Simulation summary

Compound & Symmetry & Method & Remark & Formation enthalpy [eV/atom] & experiment \\
\hline
hexagonal ordered Na0.5Li0.5O & P-6m2 & SevenNet-l3i5 (machine-learned potential) & - & -1.04 & - \\
CuAu-ordered CuAlSe2 & P-4m2 & r2SCAN+D3(BJ)-ATM & - & -0.64 & - \\
La3ScO & Pm-3m & WC & - & -1.17 & - \\
tetragonal Sc4SbS4 & I4/m & DFT (r2SCAN) & - & -1.92 & - \\
hexagonal KTlSi & P-6m2 & DFT (PBEsol) & - & 0.10 & - \\
monoclinic ZnAu2Sn & Pm & hybrid DFT (HSE06) & doubtful: it includes the strain energy of another functional's geometry & -0.10 & - \\
orthorhombic sodium zirconate (Na2ZrO3) & Cmmm & hybrid DFT (HSE06) & - & -2.61 & Na2ZrO3 (C2/c): formation enthalpy -1686 kJ/mol (powder, 298.15 K, hydrofluoric-acid solution calorimetry) \\
NbW3O8 & R3m & r2SCAN+D3(BJ) & - & -2.16 & - \\
monoclinic ordered KC2N2I0.5Br0.5 & C2/m & AM05 & - & 0.07 & - \\
orthorhombic Ti3V3Mo2WCo3 & Imm2 & rev-vdW-DF2 & doubtful: it includes the strain energy of another functional's geometry & -0.19 & - \\
tetragonal MgAu2SnTe4 & I-4 & DFT (r2SCAN) & - & -0.31 & - \\
trigonal ordered W0.75Mo0.25S1.25Se0.75 & P3m1 & rVV10 & - & -0.74 & - \\
trigonal Cu3Rh4Ge2 & P-3m1 & MS0 & doubtful: it includes the strain energy of another functional's geometry & -0.31 & - \\
W2Al & I4/mmm & MACE-MPA-0 (machine-learned potential) & - & -0.01 & - \\
monoclinic ordered Zn0.5Cd0.5S0.25Se0.5Te0.25 & Cm & DFT (LDA) & doubtful: it includes the strain energy of another functional's geometry & -0.54 & - \\
trigonal Cd3Cu3S2Se4 & P-3m1 & PET-OMat-S (machine-learned potential) & - & -0.25 & - \\
Sc4GaAs5 & Imm2 & DFT (r2SCAN) & - & -0.94 & - \\
Be3CdZn2Se6 & P3m1 & OFR2 & - & -0.73 & - \\
rhombohedral ordered Ta0.2Nb0.8 & R-3m & hybrid DFT (HSE06) & - & 0.00 & - \\
tetragonal HfW2VC4 & P4/mmm & PET-MAD-S 1.6 (machine-learned potential) & - & -0.30 & - \\
tetragonal TaCu2 & I4/mmm & hybrid DFT (HSE06) & doubtful: it includes the strain energy of another functional's geometry & 0.17 & - \\
rhombohedral ordered In0.625Al0.375As & R3m & AM05 & doubtful: it includes the strain energy of another functional's geometry & -0.27 & - \\
trigonal BAl5N4P2 & P3m1 & DFT (r2SCAN) & - & -1.08 & - \\
orthorhombic ordered Mg0.25Cd0.75S0.25Te0.75 & Amm2 & PET-OMat-S (machine-learned potential) & - & -0.59 & - \\
HfCuSiP & P4/nmm & DFT (PBEsol) & - & -0.74 & - \\
AgZnAlTe3 & Cm & r2SCAN+rVV10 & - & -0.42 & - \\
cubic MnCu2Ga & Fm-3m & hybrid DFT (HSE06) & - & -0.17 & - \\
trigonal Mg3Cd3Se5Te & P3m1 & LAK & doubtful: it includes the strain energy of another functional's geometry & -1.06 & - \\
cubic MgScAu2 & Fm-3m & DFT (LDA) & - & -0.83 & - \\
tetragonal TiVW & I4mm & hybrid DFT (HSE06) & - & 0.04 & - \\
tetragonal SrRhGa6 & P4/mmm & PET-MAD-S 1.6 (machine-learned potential) & - & -0.52 & - \\
hexagonal Sr2NiAl2Ga & P-6m2 & DFT (r2SCAN) & - & -0.29 & - \\